First-principles data

We ran PET-OMat-S (machine-learned potential) on C4 Hf1 Y1 in Pmmm (-0.5% biaxial strain in the (001) plane) and found that its average volume per atom is 10.4 Å3/atom. We ran rVV10 on WMoO6 in Pm and found that its average volume per atom is 12.8 Å3/atom. When SnSb (Fm-3m) is measured, the volume is 28.79 Å³/atom (diffraction). We ran AM05 on rock-salt SnSb in Fm-3m and found that its average volume per atom is 28.6 Å3/atom. When Mo2 S8 V1 W1 in Imm2 is calculated with r2SCAN+D3(BJ), the average volume per atom is 17.7 Å3/atom. We ran SevenNet-l3i5 (machine-learned potential) on GaAl2SbAs2 in I-4m2 and found that its average volume per atom is 26.1 Å3/atom. When As6 Ga2 In5 P1 in R3m (-1.5% biaxial strain in the (0001) plane) is calculated with GFN1-xTB (tight binding), the average volume per atom is 25.6 Å3/atom. As measured, Lu2MnS4 (Fd-3m) has a volume of 23.26 Å³/atom (diffraction). We ran PET-OMat-S+D3(BJ) (machine-learned potential) on Lu2MnS4 thiospinel and found that its average volume per atom is 22.4 Å3/atom. When Au1 Ga1 Se1 Te1 in P3m1 is calculated with PBE+D3(BJ), the average volume per atom is 27.6 Å3/atom. As measured, MgLu (Pm-3m) has a volume of 25.89 Å³/atom (diffraction). When B2 MgLu in Pm-3m is calculated with r2SCAN, the average volume per atom is 25.6 Å3/atom. Experiment gives unstrained GaN (P63mc) a volume of 11.52 Å³/atom (diffraction). When zincblende gallium nitride (-1.2% biaxial strain in the (110) plane) is calculated with PW91, the average volume per atom is 11.9 Å3/atom. We ran PET-OMAD-S (machine-learned potential) on Hf3 Ta2 in P3m1 and found that its average volume per atom is 20.0 Å3/atom. When P2 Te3 in Pnma (-2% biaxial strain in the (100) plane) is calculated with PBE+D3(BJ), the average volume per atom is 24.9 Å3/atom.